## NiPtAg2Cu4 (P4/mmm), +2.4% biaxial strain in the (001) plane
PBEsol results
a-axis length: 4.367 Å
lattice constant c: 11.04 Å
density ρ: 11.41 g/cm³
average nearest-neighbor distance ⟨dNN⟩: 2.567 Å
distance from platinum to the closest atom in its first coordination shell: 2.597 Å
longest Pt–neighbour distance in the first coordination sphere: 3.088 Å

## Hf2W2CN3 (P-6m2, no. 187)
PET-OMat-S (machine-learned potential) results
elastic stiffness constant C44: 156.8 GPa

## anhydrite (anhydrous calcium sulfate) (Cmcm, no. 63), +0.8% uniaxial strain along [100]
MACE-MPA-0 (machine-learned potential) results
cell volume per atom: 13 Å^3/atom
experiment: unstrained CaSO4 (Cmcm): volume = 12.73 Å³/atom (diffraction)

## CoPtNi6 (P4/mmm)
PBEsol results
density ρ: 11.40 g/cm³
average nearest-neighbor distance ⟨dNN⟩: 2.454 Å
a-axis length: 3.544 Å
lattice constant c: 7.031 Å
average distance from the Co site to its 12 nearest neighbors: 2.460 Å

## Na2MnGeS4 (I-42m, no. 121), -2.4% biaxial strain in the (110) plane
PBEsol results
highest spin moment of any atom: 4.031 Bohr magnetons
strain-induced change in total energy: 6.362 meV per atom
average of the two in-plane principal stresses (tension taken as positive): -2.049 GPa

## LiCu3O2 (R-3m, no. 166), at 2.5 GPa
HSE03 results
computed lowest direct band-gap energy E_dir: 2.470 eV

## Mo3Si5C8 (P3m1, no. 156), +1.5% biaxial strain in the (0001) plane
r²SCAN results
strain perpendicular to the (0001) plane: -0.724 %

## hexagonal boron nitride, +1.2% uniaxial strain along [1-100]
LDA results
cell volume per atom: 9 Å^3/atom
experiment: unstrained BN (P63/mmc): volume = 9.04 Å³/atom (diffraction)

## scotlandite (lead sulphite), -2% uniaxial strain along [001]
PBEsol results
longest S–neighbour distance in the first coordination sphere: 1.542 Å
mean transverse normal strain: 0.486 %

## ordered Hf0.2Zr0.8N (C2/m, no. 12)
LDA results
DOS near EF (about ±0.2 eV): 0.323 states/eV per atom

## A-type lanthanum sesquioxide, +1% uniaxial strain along [11-20]
PBEsol results
mean transverse normal strain: -0.413 %

## aluminium antimonate (AlSbO4) (P-42_1m, no. 113)
HSE06@PBE results
computed lowest direct band-gap energy E_dir: 4.182 eV

## Na2TaNbO6 (C2, no. 5)
r²SCAN results
remark: doubtful
electron effective mass: 3.16 m_e

## CdMn2SnO6 (P-3m1, no. 164)
PBEsol results
highest spin moment of any atom: 2.877 Bohr magnetons

## Ba2TiSnO6 (P4/mmm, no. 123), at 4 GPa
PBEsol results
cell volume per atom: 13 Å^3/atom

## ordered Sc0.6Al0.4N (Immm, no. 71), -0.5% biaxial strain in the (001) plane
PBEsol results
electron effective mass: 0.30 m_e

## Li2AuSn (F-43m), -1.2% biaxial strain in the (111) plane
r²SCAN results
a-axis length: 6.435 Å
density ρ: 8.215 g/cm³
average nearest-neighbor distance ⟨dNN⟩: 2.772 Å
distance from gold to the closest atom in its first coordination shell: 2.770 Å
longest Au–neighbour distance in the first coordination sphere: 2.836 Å
strain perpendicular to the (111) plane: 0.545 %
experiment: unstrained Li2AuSn (F-43m): a = 6.438 Å (diffraction)

## antifluorite dipotassium telluride
r²SCAN results
cell volume per atom: 46 Å^3/atom
experiment: volume = 45.15 Å³/atom (diffraction)

## In2GaAlO6 (R3, no. 146), +3% biaxial strain in the (0001) plane
SevenNet-0 (machine-learned potential) results
cell volume per atom: 12 Å^3/atom

## HfWO4 (P4/mmm, no. 123)
PBE results
lowest ω_opt(Γ) (< 0 if imaginary): 49.53 1/cm

## Ba2NbSnO6 (P4/mmm), at 5 GPa
PBEsol results
remark: doubtful
DOS near EF (about ±0.2 eV): 0.252 states/eV per atom

## MgScSe2I (I-4m2, no. 119)
PET-MAD-S 1.6 (machine-learned potential) results
lowest ω_opt(Γ) (< 0 if imaginary): 36.69 1/cm

## PVO4 (Cmmm, no. 65), on the lattice of PNbO4
PBEsol results
remark: doubtful
highest spin moment of any atom: 0.960 Bohr magnetons
experiment: PVO4 (Cmcm): ordered moment = 0.8 μB (for V, at 2 K, by neutron diffraction, on a powder)

## SnSi3O8 (P3), +3% biaxial strain in the (0001) plane
rigid-ion Morse (force field) results
strain-induced change in total energy: 13.05 meV per atom
average of the two in-plane principal stresses (tension taken as positive): 3.594 GPa

## defect chalcopyrite cadmium aluminum sulfide
PBEsol results
electron effective mass: 0.26 m_e

## TaNbCN (P-6), +0.75% biaxial strain in the (11-20) plane
MACE-MPA-0 (machine-learned potential) results
cell volume per atom: 12 Å^3/atom

## MnFe2Ni9 (P4/mmm, no. 123), +1.5% biaxial strain in the (110) plane
MEAM (force field) results
strain-induced change in total energy: 5.196 meV per atom
average of the two in-plane principal stresses (tension taken as positive): 4.846 GPa

## TaNbO5 (C2/m, no. 12), -2.4% uniaxial strain along [010]
PBEsol results
directional harmonic mean hole mass ⟨1/mh*⟩⁻¹: 1.822 m_e
strain-induced change in total energy: 11.30 meV per atom
longitudinal stress in uniaxial tension (+) or compression (−): -9.014 GPa

## TiSi2O6 (C222, no. 21), +1.5% biaxial strain in the (001) plane, other dimensions held
PBEsol results
remark: doubtful
electron effective mass: 2.87 m_e

## CuAu-ordered In0.5Ga0.5Sb
HSEsol results
computed energy gap: 0.0 eV
experiment: In0.5Ga0.5Sb (alloy, F-43m): band gap = 0.43 eV

## ordered W0.75Mo0.25O3 (Pmm2, no. 25)
r²SCAN results
ΔHf: -2.2 eV per atom

## 10H-carborundum (P3m1, no. 156)
RPBE+D3 results
computed energy gap: 2.1 eV
experiment: SiC (phase not stated): band gap = 2.86 eV (single crystal, 300 K, optical absorption)